DFT results

## PtNi3Al4 (space group R3)
PBEsol results
remark: without LO-TO splitting
top zone-centre optical mode: 403 cm^-1

## ordered YSc0.5Al0.5N2 (space group R3m, rhombohedral)
PBE results
remark: doubtful: the gap is so narrow that the bands may be inverted
effective mass of electrons: 0.24 m_e

## ordered Sc0.5Ga0.5N (space group C2, monoclinic)
PET-MAD-S 1.6 (machine-learned potential) results
ΔHf: -1.18 eV/atom

## gold diantimonide (AuSb2) (space group Fm-3m, cubic)
PBE results
remark: doubtful
density of states N(E) averaged over approximately EF ± 0.2 eV: 0.331 states/eV per atom
average Fermi velocity: 11.06 10⁵ m/s

## Ag3In4 (space group I4/mmm, tetragonal), +1.5% uniaxial strain along [001]
PBEsol results
density of states N(E) averaged over approximately EF ± 0.2 eV: 0.349 states/eV per atom

## BiSbSe3 (space group Cc, monoclinic), -2% biaxial strain in the (100) plane
HSE06@PBE results
computed minimum vertical band gap: 1.585 eV

## SnWTe8 (space group P422)
PBE results
elastic modulus C11: 45.85 GPa
elastic modulus C12: 12.49 GPa
elastic modulus C13: 0.84 GPa
elastic modulus C33: 42.63 GPa
elastic modulus C44: 0.21 GPa

## BiAlPAs (space group P3m1, trigonal), on the lattice of InAlPAs
MACE-MPA-0 (machine-learned potential) results
remark: without LO-TO splitting
top zone-centre optical mode: 415 cm^-1

## KLaZr2O6 (space group Pmm2, orthorhombic), at 8 GPa
PBEsol results
maximum distance from K to its first-shell neighbors: 3.493 Å
ΔV/V0: -4.888 %

## α-cesium chloride (space group Pm-3m, cubic), +0.5% biaxial strain in the (111) plane
GW (G₀W₀@PBE) results
computed band gap: 7.83 eV
measured: unstrained CsCl (CsCl type, Pm-3m): band gap 8.3 eV (mostly low-temperature values)

## cadmium orthosilicate (Cd2SiO4) (space group Pbam, orthorhombic), on the lattice of Zn2SiO4
PBEsol results
mean distance to the closest neighbouring atom: 1.831 Å
⟨d⟩ from the Cd site to its 5 NNs: 2.151 Å

## CsMn2P2 (space group I4/mmm), spins alternating (100) planes
r2SCAN results
density of states N(E) averaged over approximately EF ± 0.4 eV: 0.549 states/eV per atom
highest spin magnetic moment among all atomic sites: 2.860 μB
measured: CsMn2P2 (I4/mmm): ordered moment 2.94 μB (for Mn, 3.5 K, neutron powder diffraction)

## PbGe7 (space group P3m1), -2% uniaxial strain along [0001]
AM05+SOC results
density of states N(E) averaged over approximately EF ± 0.2 eV: 0.127 states/eV per atom

## Ba3SrNb2O9 (space group P63/mmc, hexagonal), -0.75% biaxial strain in the (0001) plane
PET-OMat-S+D3(BJ) (machine-learned potential) results
strain energy: 1.012 meV per atom
mean biaxial stress (tension positive): -1.298 GPa

## Ag5NiSn2 (space group Pmm2, orthorhombic)
LDA results
maximum distance from Ni to its first-shell neighbors: 2.949 Å

## CoNiSe2 (space group P-3m1, trigonal), -1% biaxial strain in the (0001) plane
WC results
density of states N(E) averaged over approximately EF ± 0.2 eV: 0.852 states/eV per atom
average Fermi velocity: 3.259 10⁵ m/s

## YMoSe3 (space group P3m1, trigonal), +2.4% biaxial strain in the (0001) plane
PBE+D3(BJ) results
density of states N(E) averaged over approximately EF ± 0.2 eV: 0.486 states/eV per atom
spin polarization near EF: -36.57 %
highest spin magnetic moment among all atomic sites: 1.589 μB
strain energy: 4.169 meV per atom
mean biaxial stress (tension positive): 0.454 GPa

## HfGeSi4N8 (space group I-4, tetragonal)
PET-OMat-S (machine-learned potential) results
ΔHf: -0.91 eV/atom

## LiO4I (space group I41/a, tetragonal)
PBEsol+D3 results
atomic volume: 11.8 Å3/atom
measured: LiO4I (P21/c): volume 14.40 Å³/atom (diffraction)

## BaMg14Ga (space group Amm2, orthorhombic), -1% biaxial strain in the (010) plane
PET-OMat-S (machine-learned potential) results
atomic volume: 24.4 Å3/atom

## ordered Sn0.25Ge0.625Si0.125 (space group Pm, monoclinic), +3% uniaxial strain along [100]
PBEsol results
maximum distance from Ge to its first-shell neighbors: 2.650 Å
average lateral strain: -0.662 %

## LaBiAl2O6 (space group I-42m, tetragonal)
SevenNet-0 (machine-learned potential) results
atomic volume: 11.0 Å3/atom

## CSi3 (space group R3m)
PBEsol results
density of states N(E) averaged over approximately EF ± 0.2 eV: 0.215 states/eV per atom

## YF3 (space group Pm-3m)
HSEsol results
computed band gap: 9.28 eV

## Ba3Zr2S4Te3 (space group I4mm)
PET-OMAD-S (machine-learned potential) results
elastic modulus C44: 15.89 GPa
Poisson's ratio νH in the Hill approximation: 0.308
longitudinal wave speed cL in a polycrystal: 3.478 km s⁻¹
polycrystalline transverse sound velocity: 1.830 km s⁻¹
θD^el: 194.4 K

## Ni3Cu3Sn2 (space group R-3m)
revPBE results
computed band gap: 0.00 eV

## Ga5AlAs6 (space group Cm, monoclinic)
r2SCAN results
lattice constant a: 14.88 Å
lattice parameter b: 3.998 Å
cell length c: 9.554 Å
mass density: 5.014 g/cm^3
mean distance to the closest neighbouring atom: 2.451 Å
β (conventional cell): 105.9 deg

## GeSi2 (space group P-3m1, trigonal)
WC results
computed minimum vertical band gap: 1.133 eV

## SnPtS4 (space group P2/m, monoclinic), +2% biaxial strain in the (100) plane, other dimensions held
PBE+D3(BJ) results
strain energy: 9.843 meV per atom
mean biaxial stress (tension positive): 3.869 GPa

## GaBAl2N4 (space group P3m1)
SevenNet-0 (machine-learned potential) results
atomic volume: 9.8 Å3/atom

## Ba3BPO3 (space group P63/mmc, hexagonal), +2% biaxial strain in the (0001) plane
r2SCAN results
lowest optical phonon frequency at Γ (imaginary shown as negative): 44.58 cm^-1
mean high-frequency relative permittivity: 4.688
n_avg (long-wavelength limit, mean over directions): 2.165

## Ni3AgMg4 (space group Cmmm, orthorhombic)
PET-OMat-S (machine-learned potential) results
ΔHf: -0.16 eV/atom